We ran rev-vdW-DF2 on a (112̄0)-oriented surface of Pd₂ZrLaSb₂ (P3̄m1) (9.1 Å slab) (remark: doubtful: it includes the strain energy of another functional's geometry) and found that its surface energy is 1.23 J/m2.

When a (101̄1)-oriented surface of Zr₃Y (P6₃/mmc) (7.7 Å slab) is calculated with MGGAC, the density of states within about 0.2 eV of the Fermi level is 0.999 states/eV per atom.

We ran HSE06 on a (110)-oriented surface of Ni₅PdFe₄ (Pmmm) (6.1 Å slab) and found that its calculated band gap is 0.00 eV.

We ran HSE06 on the (10-10) surface of Y6AlSb2 (P-62m) (14.1 Å film) and found that its density of states within about 0.2 eV of the Fermi level is 0.732 states/eV per atom.

We ran HSE06 on a (010)-oriented surface of ZnCd₃S₃Se (Cm) (10.2 Å slab) and found that its ionization potential is 6.53 eV.

When a (100)-oriented surface of Ni₂Co₅Fe (I4/mmm) (6.9 Å slab) is calculated with EAM (force field), the surface energy is 1.98 J/m2.

We ran rVV10 on a Na-for-Ba substitution (site 2 of 2) in ZnBa₂O₃ (C2/c) (sublattice concentration 1/8) and found that its net spin moment of the cell is 0.967 μB and its largest spin moment on one atom is 0.113 μB.

When Se substituting for P (8-fold site) in Zr3Pd4P4 (Immm) (1 in 12) is calculated with HSE06, the substitution energy is 0.54 eV.

We ran HSE06 on Hf₆C₃N₂O (C2/m) and found that its calculated band gap is 0.00 eV.

We ran HSE06 on a neutral Sb-on-B antisite defect (next to 3 P and 1 Sb) in GaB₂P₂Sb (P3m1) (24 atoms per supercell) and found that its calculated gap between filled and empty levels is 0.000 eV.

We ran PET-OMAD-S (machine-learned potential) on Li6AsPS2Se6 (Cm) and found that its volume is 22.0 Å³/atom.

When a (0001)-oriented surface of Rh₃V (P6₃/mmc) (8.5 Å slab) is calculated with r2SCAN+rVV10, the work function is 5.16 eV.

We ran r2SCAN+rVV10 on a (100)-oriented surface of CsHO (Pnma) (8.8 Å slab) and found that its electron affinity is 0.50 eV.

When a (110)-oriented surface of Ag₃Ti₄ (I4/mmm) (4.1 Å slab) is calculated with PBEsol, the surface energy is 1.80 J/m2.

When a (110) film of CaScAu4 (about 10 Å thick, with Cu for the outermost Au) is calculated with vdW-DF, the density of states within about 0.2 eV of the Fermi level is 0.571 states/eV per atom.

We ran LDA on an O-for-N substitution (next to 1 Al and 3 Ga) in AlGa₃N₂P₂ (P3m1) (sublattice concentration 1/8) (remark: doubtful: it includes the strain energy of another functional's geometry) and found that its substitution energy is -1.80 eV.

When the (100) surface of WZnAl2 (I-4m2) (3.7 Å film) is calculated with LDA, the work function is 4.25 eV.

When MgV2O6 (C2/m) is calculated with WC (remark: doubtful: it includes the strain energy of another functional's geometry), the formation energy is -2.49 eV/atom. Measurements on it find a formation enthalpy of -526.19 kcal/mol (298 K).

We ran r2SCAN on a Ge-for-As substitution in SnCdPAs (I2₁2₁2₁) (sublattice concentration 1/10) and found that its substitution energy is 1.31 eV.

We ran r2SCAN+rVV10 on thiospinel MnSc₂S₄ (remark: not the ground state) and found that its largest spin moment on one atom is 4.364 μB. Experiment gives MnSc2S4 (Fd-3m) an ordered moment of 5.27 μB (cubic spinel, single crystal, for Mn, 1.38 K, single-crystal neutron diffraction refinement).

We ran HSEsol on RbIF (Fmmm) and found that its calculated band gap is 2.48 eV.

We ran r2SCAN on Ru₅CrSi₄ (P4/mmm) (remark: not the ground state) and found that its density of states within about 0.4 eV of the Fermi level is 0.334 states/eV per atom, its spin polarisation near the Fermi level is 51.51 % and its largest spin moment on one atom is 2.678 μB.

When a 2D form of CuC₂NH₂Br (P1̄) (N = 2 layers) is calculated with TASK, the ionization potential is 4.37 eV.

When Fe₄Nb₂Zr₂AsP₃ (Pm) is calculated with MS0 (remark: doubtful: it includes the strain energy of another functional's geometry), the energy of mixing from ZrNbFe2P2 and ZrNbFe2As2 in the Pmn21 structure is 5.501 meV/atom.

When Ca3N2 (P-3m1) is calculated with PBEsol, the volume is 16.9 Å³/atom.

When a neutral Se interstitial in Cu₃AsSe₄ (Pmn2₁) (32 atoms per supercell) is calculated with SCAN+rVV10, the density of states within about 0.4 eV of the Fermi level is 0.382 states/eV per atom.

When ordered Hf₀.₅Zr₀.₅S₂ (C2/c) is calculated with HSE06+D3, the volume is 23.0 Å³/atom.

When Ga₈Ru₅CoFe₂ (I4/mmm) is calculated with r2SCAN (remark: doubtful), the volume is 13.1 Å³/atom.

We ran PET-OMAD-S (machine-learned potential) on a neutral Ge vacancy (site 2 of 3) in La2NiAu3Ge4 (P-4m2) (30-atom cell, from the pure elements) and found that its formation energy is 0.38 eV.

We ran PBEsol on Zn₁₀Au₄RhIr (Cmmm) and found that its formation energy is -0.23 eV/atom.

When O substituting for F in K2NaCuF6 (Fm-3m) (16.7% O) is calculated with PBEsol, the net spin moment of the cell is 1.009 μB and the largest spin moment on one atom is 0.321 μB.

We ran optB88-vdW on a (112̄0)-oriented surface of Al₄CuNi₂ (R3̄m) (6.1 Å slab) and found that its density of states within about 0.2 eV of the Fermi level is 0.433 states/eV per atom.